formula	symmetry	system	theory	remark	result	observed
Si₂H₂Cl₄	P2₁/c, #14	ε_[001] = +1%, uniaxial	r2SCAN+rVV10	-	unit-cell parameter a 6.982 angstrom; lattice parameter b 6.435 angstrom; cell length c 8.388 angstrom; ρ_calc 1.831 g/cc; nearest-neighbor distance averaged over all atoms 1.763 angstrom; minimum distance from H to its nearest neighbors 1.475 angstrom	-
1T-NbSe2	P-3m1	+4.5% shear strain between [0001] and [11-20]	GFN1-xTB (tight binding)	-	D(E) averaged from about 0.2 eV below to about 0.2 eV above E_F 1.204 states/eV per atom; Fermi velocity averaged over the Fermi surface 2.044 10⁵ m/s; strain energy per atom 4.488 meV/atom; τ 1.825 GPa	-
Gd₂NiZn₃	Pmm2, #25	ε_[010] = -0.75%, uniaxial	PET-OMat-S (machine-learned potential)	-	volume per atom 20 Å^3/atom	-
PuSi	Fm-3m, #225	-	GAM	not the ground state	formation enthalpy 0.4 eV/atom	-
B1 LaS	-	lattice parameters set to ThS values	MACE-MPA-0 (machine-learned potential)	-	longitudinal sound velocity v_l (polycrystalline) 5.408 km/s; polycrystalline transverse sound velocity 2.793 km/s; θ_D from elastic constants 325.3 K	unstrained LaS (NaCl type, Fm-3m): Debye temperature = 276 K (calorimetric, from specific heat at helium temperatures)
ScVTa2O8	P2	+1.5% biaxial strain in the (001) plane	DFT-PBEsol	-	computed bandgap 0.0 eV	-
cubic antiperovskite Ba₃SnO	-	(001) biaxial strain, ε = -3%	WC	-	volume per atom 30 Å^3/atom	unstrained Ba3SnO (Pm-3m): volume = 32.34 Å³/atom (diffraction)
Tl₃SeO₄F	I4/mcm, #140	-	DFT (LDA)	-	formation enthalpy -1.1 eV/atom	-
Rb₂SrF₂I₂	I4/mmm, #139	-	DFT-PBEsol	-	incompressibility 19 GPa	-
In₂Al₂NAs₃	Pmm2, #25	-	DFT-r2SCAN	-	maximum first-shell bond length around aluminum 1.903 angstrom	-
SmNiO3	Pm-3m	-	DFT-PBEsol	-	ρ_calc 8.231 g/cc; nearest-neighbor distance averaged over all atoms 2.019 angstrom; unit-cell parameter a 3.729 angstrom; ⟨d_NN⟩ (Ni site, 6-fold coordination) 1.865 angstrom	-
In5BSb6	C222	-	DFT-PBEsol	-	formation enthalpy 0.1 eV/atom	-
LuHI₂	P6₃/mmc, #194	-	HSE06+D3(BJ)	doubtful: it includes the strain energy of another functional's geometry	formation enthalpy -1.6 eV/atom	-
Fe₆Mn₃PdNi₂	P4/mmm, #123	-	SevenNet-0 (machine-learned potential)	-	elastic tensor component C44 141.3 GPa; polycrystalline Poisson's ratio ν (Hill average) 0.338; longitudinal sound velocity v_l (polycrystalline) 6.139 km/s; polycrystalline transverse sound velocity 3.039 km/s; θ_D from elastic constants 453.1 K	-
TaSn₂SSe₅	P3m1, #156	-	rev-vdW-DF2	-	volume per atom 24 Å^3/atom	-
Zr₂PtS₆	C2/m, #12	at 6 gigapascals	rVV10	-	volume per atom 19 Å^3/atom	-
Cu₂AlBO₄	I-4, #82	-	vdW-DF2	-	formation enthalpy -2.0 eV/atom	-
MgLa₂N	P6₃/mmc, #194	-	MVS	doubtful	D(E) averaged from about 0.2 eV below to about 0.2 eV above E_F 0.867 states/eV per atom	-
NaFe₂Sb₂	I4/mmm, #139	-	DFT-PBEsol	-	elastic tensor component C44 9.55 GPa; maximum site-projected spin moment 2.058 μB	-
LaPtAlO₆	P312, #149	-	MACE-MPA-0 (machine-learned potential)	-	volume per atom 13 Å^3/atom	-
CaRuFeGe₂	I-4m2, #119	-	PET-OMat-S (machine-learned potential)	-	shear modulus (VRH average) 39.94 GPa; Hill-averaged Young's modulus 104.9 GPa; elastic tensor component C11 140.9 GPa; elastic tensor component C12 55.46 GPa; elastic tensor component C13 82.58 GPa; elastic tensor component C33 121.5 GPa	-
ordered Ba₀.₇₅Ca₀.₂₅O	Cmmm, #65	-	MGGAC	-	hole effective mass (harmonic mean over directions) 0.993 mₑ	-
CdGeZn2O4	P2/m	on the lattice of CdSnZn2O4	DFT-r2SCAN	-	median of the optical transition energies 5.128 eV	-
Y₂Ru₃Cu	R-3m, #166	-	PET-MAD-S 1.6 (machine-learned potential)	-	formation enthalpy -0.3 eV/atom	-